Ti-Rh-Pt-Pd compound TiRhPtPd [P-1]
functional: DFT (r2SCAN)
V/N: 15 Å3/atom

Hf-Zr-Re compound HfZrRe4 [P6_3mc]
functional: DFT-PBEsol
V/N: 17 Å3/atom

As2 Ge1 Te4 [C2/m]
functional: r2SCAN+rVV10
V/N: 28 Å3/atom

Pt-Co-Ni-Al compound PtCo2Ni2Al5 [Cm]
functional: DFT-PBEsol
V/N: 12 Å3/atom

B1 C1 Sc2 Ta1 [C2]
functional: hybrid DFT (HSE06)
V/N: 15 Å3/atom

Bi2S3 [R-3c]
functional: SevenNet-l3i5 (machine-learned potential)
V/N: 28 Å3/atom
lab value: Bi2S3 (Pnma): volume = 24.91 Å³/atom (diffraction)

Sc3FeAg2 [Cmmm]
functional: SevenNet-0 (machine-learned potential)
V/N: 19 Å3/atom

In3AlP2SbAs [Cm]
functional: MACE-MPA-0 (machine-learned potential)
V/N: 28 Å3/atom

zirconium niobium cobalt germanide ZrNb2Co4Ge4 [Immm]
functional: DFT (r2SCAN)
V/N: 14 Å3/atom

Sr-Cu compound SrCu [R-3m]
functional: DFT (r2SCAN)
V/N: 31 Å3/atom

Ruddlesden-Popper Sr2TiO4
functional: SevenNet-0 (machine-learned potential)
V/N: 14 Å3/atom
lab value: volume = 13.58 Å³/atom (diffraction)

Cr1 K1 Se1 Te1 [R3m]
functional: DFT (r2SCAN)
V/N: 27 Å3/atom

Li2 Mg1 S1 Se3 Zr1 [Pm]
functional: PET-MAD-S 1.6 (machine-learned potential)
V/N: 20 Å3/atom

silver tin selenide Ag5SnSe6 [C2/m]
functional: DFT-PBEsol
V/N: 21 Å3/atom

Cr-Co-Pt compound CrCoPt2 [P4/mmm]
functional: hybrid DFT (HSE06)
remark: doubtful
V/N: 14 Å3/atom
lab value: volume = 13.66 Å³/atom (diffraction)

HfSe5 [Cmcm]
functional: rev-vdW-DF2
V/N: 26 Å3/atom